- Pb₃Zr₂TiO₉ (lead zirconium titanium oxide) (P3m1, #156), neutral oxygen vacancy (V_O) (next to 1 Ti and 1 Zr), supercell size: 30 atoms: SCAN0 (remark: doubtful) calculated widest gap near the Fermi level 2.048 eV
- InGa₆As₇ (indium gallium arsenide) (R3, #146), bismuth substitutional on arsenic (Bi_As) (site 2 of 3), sublattice concentration 1/14: B1WC calculated widest gap near the Fermi level 0.785 eV, calculated gap between filled and empty levels 0.785 eV
- ordered Mg₀.₅Zn₀.₅Se (Pmc2₁, #26), chlorine substitutional on selenium (Cl_Se) (site 2 of 2), sublattice concentration 1/16: PBEsol calculated widest gap near the Fermi level 1.745 eV, calculated gap between filled and empty levels 0.000 eV
- Hf₂TiSSe₅ (Cm, #8), phosphorus substitutional on selenium (P_Se) (site 5 of 5), sublattice concentration 1/15: HSE06+D3(BJ) calculated widest gap near the Fermi level 0.720 eV, calculated gap between filled and empty levels 0.000 eV
- ordered Mg₀.₅Cd₀.₂₅Zn₀.₂₅O (P4/mmm, #123), neutral oxygen vacancy (V_O) (next to 1 Cd, 3 Mg and 2 Zn), supercell size: 32 atoms: MS0 calculated widest gap near the Fermi level 1.502 eV, calculated gap between filled and empty levels 1.502 eV
- Al5As2Sb3 (R3m), neutral Al vacancy (site 1 of 5), 40-atom cell: DD-r²SCANH calculated widest gap near the Fermi level 0.807 eV, calculated gap between filled and empty levels 0.000 eV
- wurtzite GaP, bismuth substitutional on gallium (Bi_Ga), with 6.25% bismuth: HSE06 calculated widest gap near the Fermi level 1.196 eV, calculated gap between filled and empty levels 1.196 eV [experimental value: GaP (P63mc): band gap 2.19 eV (nanostructure, film, 10 K, photoluminescence excitation)]
- BaFeO6I (P312), neutral O vacancy, 27-atom cell: HSE06 (remark: not the ground state) calculated widest gap near the Fermi level 2.716 eV, calculated gap between filled and empty levels 2.716 eV, net spin moment of the cell 15 μB, largest spin moment on one atom 4.134 μB
- NaLiTe (sodium lithium telluride) (P6̄2m, #189), bismuth substitutional on tellurium (Bi_Te) (next to 6 Li and 3 Na), sublattice concentration 1/9: BLYP calculated widest gap near the Fermi level 2.018 eV, calculated gap between filled and empty levels 0.000 eV
- LiNb₃O₈ (lithium niobium oxide) (P1, #1), neutral oxygen vacancy (V_O) (site 4 of 8), supercell size: 36 atoms: PBEsol (remark: doubtful: it relaxed to a cell whose proportions differ from the given one's by over 8%) calculated widest gap near the Fermi level 2.578 eV, calculated gap between filled and empty levels 0.000 eV [experimental value: undoped LiNb3O8 (P21/c): band gap 3.71 eV (powder, diffuse reflectance)]
- ordered Cd₀.₂₅Zn₀.₇₅Se₀.₅Te₀.₅ (Amm2, #38), neutral cadmium vacancy (V_Cd), supercell size: 32 atoms: HSE06 calculated widest gap near the Fermi level 0.907 eV, calculated gap between filled and empty levels 0.907 eV, net spin moment of the cell 0.000 μB, largest spin moment on one atom 0.000 μB
- chalcopyrite AgGaSe2 (I-42d), C substituting for Se, 1 in 16: HISS calculated widest gap near the Fermi level 0.997 eV, calculated gap between filled and empty levels 0.866 eV [experimental value: undoped AgGaSe2 (chalcopyrite, I-42d): band gap 1.83 eV (300 K)]
- Zr₃GeO₈ (I4̄2m, #121), calcium substitutional on zirconium (Ca_Zr) (8-fold site), sublattice concentration 1/6: r2SCAN calculated widest gap near the Fermi level 4.489 eV, calculated gap between filled and empty levels 0.000 eV
- 4H-SiC, arsenic substitutional on carbon (As_C) (site 2 of 2), with 2.78% arsenic: HSE06 calculated widest gap near the Fermi level 2.867 eV, calculated gap between filled and empty levels 0.000 eV [experimental value: undoped SiC (4H, P63mc): band gap 3.26 eV (below 5 K)]
- Nb₂Sb₁₂Te₂₁ (P1, #1), closely spaced dopants: HSE06 (remark: doubtful) calculated widest gap near the Fermi level 0.425 eV, calculated gap between filled and empty levels 0.425 eV
- SbBrCl3 (P1), neutral Cl-on-Br antisite (site 1 of 2), 30-atom cell: HSE06+D3(BJ) (remark: doubtful) calculated widest gap near the Fermi level 2.368 eV
- Ca₅P₃H (P6₃/mcm, #193), neutral calcium vacancy (V_Ca) (5-fold site), supercell size: 36 atoms: PBEsol calculated widest gap near the Fermi level 0.572 eV, calculated gap between filled and empty levels 0.000 eV
- BiSeI (P2₁/m, #11), bromine substitutional on iodine (Br_I), sublattice concentration 1/8: DD-PBE0 calculated widest gap near the Fermi level 1.865 eV, calculated gap between filled and empty levels 1.865 eV [experimental value: undoped BiSeI (Pnma): optical gap 1.28 eV (optical absorption)]
- ordered AlP₀.₁₂₅As₀.₆₂₅Sb₀.₂₅ (Cm, #8), neutral antisite arsenic on the aluminum sublattice (As_Al) (site 8 of 8), supercell size: 48 atoms: HSE06 calculated widest gap near the Fermi level 0.650 eV, calculated gap between filled and empty levels 0.650 eV
- CuZnP2O7 (C2), As substituting for O (site 1 of 4), 1 in 28: r²SCAN+rVV10 calculated widest gap near the Fermi level 2.466 eV, calculated gap between filled and empty levels 0.754 eV
- HfZrTiS₆ (hafnium zirconium titanium sulfide), chlorine substitutional on sulfur (Cl_S) (next to 2 Hf and 1 Zr) in a sheet, with 5.56% chlorine: HSEsol (remark: doubtful: the k-mesh, or the interpolation on it, may be too coarse) calculated widest gap near the Fermi level 0.880 eV
- Sn3GeSSe7 (P3m1), neutral S-on-Sn antisite (site 3 of 3), 48-atom cell: DD-RSH-CAM calculated widest gap near the Fermi level 0.853 eV, calculated gap between filled and empty levels 0.853 eV
- MgCd3Sn2O6 (Pm): HSE06+D3(BJ) calculated widest gap near the Fermi level 1.485 eV, calculated gap between filled and empty levels 1.485 eV
- cotunnite-type SnCl₂ (Pnma, #62), bismuth substitutional on tin (Bi_Sn), with 25% bismuth: WC calculated widest gap near the Fermi level 1.846 eV, calculated gap between filled and empty levels 0.000 eV [experimental value: undoped SnCl2 (Pnma): band gap 3.9 eV]